Calculations on Ru$_{3}$TaTi$_{2}$ (No. 123) with DFT (PBEsol) yield a resistivity at 300 K of 29.4 μΩ cm. With DFT (r2SCAN), we obtain for Mo (Im-3m) (+3% uniaxial strain along [111]) a resistivity at 300 K of 5.7 μΩ cm. Experimentally, unstrained Mo (Im-3m) has a resistivity of 5.17 μΩ cm (273 K). Calculations on Li3Ga2 (R-3m) (+5.4% shear strain between [0001] and [11-20]) with DFT (PBEsol) yield a resistivity at 300 K of 11.9 μΩ cm. With DFT (r2SCAN), we obtain for delta-titanium(II) hydride (No. 225) (biaxially strained by -4.5% in the (001) plane) a resistivity at 300 K of 13.0 μΩ cm. In the lab, unstrained TiH2 (Fm-3m) shows a resistivity of 71 μΩ cm (polycrystal, 298 K, AC impedance at 10 Hz). Calculations on rock-salt titanium(III) nitride (No. 225) (under 1.5 GPa) with DFT (PBEsol) yield a resistivity at 300 K of 13.9 μΩ cm. Experimentally, TiN (Fm-3m) at ambient pressure has a resistivity of 22 μΩ cm (298 K). Calculations on kotulskite (palladium monotelluride) with DFT (PBEsol) yield a resistivity at 300 K of 21.7 μΩ cm. As measured, PdTe (P63/mmc) has a resistivity of 61.7 μΩ cm (NiAs-type hexagonal, single crystal, 300 K, four-probe resistivity). Calculations on AlB2-type hafnium diboride with DFT (PBEsol) yield a resistivity at 300 K of 4.8 μΩ cm. As measured, it has a resistivity of 10 μΩ cm. Calculations on gamma-titanium monoaluminide (under 20 GPa) with DFT (r2SCAN) yield a resistivity at 300 K of 13.4 μΩ cm. In experiments on TiAl (phase not stated) at ambient pressure, the resistivity is 48.5 μΩ cm (fused sample).